Formula, Symmetry, System, Functional, Remark, V/N [A^3/atom], measured
trigonal ordered ZrS₁.₅Te₀.₅, "P3m1, #156", -, r2SCAN+rVV10, -, 25, -
rhombohedral HfSiO₄, "R3̄m, #166", -, PET-OMAD-S (machine-learned potential), -, 9, HfSiO4 (I41/amd): volume = 10.73 Å³/atom (diffraction)
rhombohedral BAlSb₂, "R3m, #160", +0.5% (0001) biaxial strain, MACE-MPA-0 (machine-learned potential), -, 24, -
monoclinic HfZr₅N₆, "Cm, #8", -1.6% (001) biaxial strain, PBEsol, -, 11, -
β-Zn₂P₂O₇, "C2/m, #12", -, PBE, -, 11, Zn2P2O7 (C2/c): volume = 10.96 Å³/atom (diffraction)
cubic PbSrRu₂O₆, "Fm3̄m, #225", at 1.5 gigapascals, MACE-MPA-0 (machine-learned potential), -, 13, -
trigonal SnGe₅, "P3m1, #156", at 3 gigapascals, MACE-MPA-0 (machine-learned potential), -, 24, -
monoclinic ordered Si₁.₅Ge₁.₅N₄, "Pm, #6", -, PBEsol, -, 12, -
hexagonal MnB₂, "P6/mmm, #191", -, AM05, -, 7, volume = 7.93 Å³/atom (diffraction)
rock-salt InTe, -, at 1 gigapascals, PET-OMat-S (machine-learned potential), -, 31, InTe (Fm-3m) at ambient pressure: volume = 29.22 Å³/atom (diffraction)
rhombohedral SrSn₂As₂, "R3̄m, #166", -1.6% (0001) biaxial strain, revPBE+D3(BJ), -, 26, unstrained SrSn2As2 (R-3m): volume = 27.27 Å³/atom (diffraction)
monoclinic AsSb₃, "Cm, #8", -, rVV10, -, 31, -
cubic Li₂MgPb, "Fm3̄m, #225", -, r²SCAN, -, 19, volume = 19.49 Å³/atom (diffraction)
cubic Cs₂RbInF₆, "Fm3̄m, #225", -, PBEsol, -, 21, -
tetragonal ZnSnO₂, "P4mm, #99", -, rev-vdW-DF2, -, 17, -
ScAlIn2O6, R3, -1.5% uniaxial strain along [0001], PET-OMAD-S (machine-learned potential), -, 11, -
tetragonal Mg₂CuZnO₄, "P4/mmm, #123", -, r²SCAN, -, 9, -
rhombohedral ordered Mg₀.₄Zn₀.₆O, "R3m, #160", -1.6% (0001) biaxial strain, PET-OMat-S (machine-learned potential), -, 12, -
Ni2GeSi2, I4/mmm, -, MACE-MPA-0 (machine-learned potential), doubtful: it relaxed to a cell whose proportions differ from the given one's by over 8%, 14, -
VNBr, Cmmm, at 6 GPa, PET-OMat-S (machine-learned potential), -, 14, -
hexagonal MnCo, "P6̄m2, #187", -, LDA, -, 10, -
Ga3NAs2, Imm2, -, PBE+D3, -, 19, -
MnO, R-3m, +1% uniaxial strain along [11-20], PBEsol, -, 10, unstrained MnO (Fm-3m): volume = 10.99 Å³/atom (diffraction)
orthorhombic ordered In₀.₅Al₀.₅As₀.₅Sb₀.₅, "Pmm2, #25", uniaxial strain ε = +3.6% along [001], PBEsol, -, 29, -
trigonal ZrSSe, "P3̄m1, #164", -, rev-vdW-DF2, -, 24, -
orthorhombic KScBr₄, "Cmmm, #65", -, LDA, -, 32, -
monoclinic ordered Sn₀.₅Si₀.₅O₂, "P2₁, #4", -0.8% (100) biaxial strain, PBE, -, 18, -
rhombohedral VTiCN, "R3m, #160", uniaxial strain ε = -1% along [0001], PET-OMAD-S (machine-learned potential), -, 9, -
laitakarite (Bi4Se3), R-3m, +1.6% biaxial strain in the (0001) plane, PET-OMAD-S+D3(BJ) (machine-learned potential), -, 28, unstrained Bi4Se3 (R-3m): volume = 30.08 Å³/atom (diffraction)
Hg2TeS, P4/mmm, -, PBE, doubtful, 24, -
InGa3N4, P3m1, -1% uniaxial strain along [0001], PBEsol, -, 12, -
Cd2ZnSe3, P3m1, -, r²SCAN, -, 27, -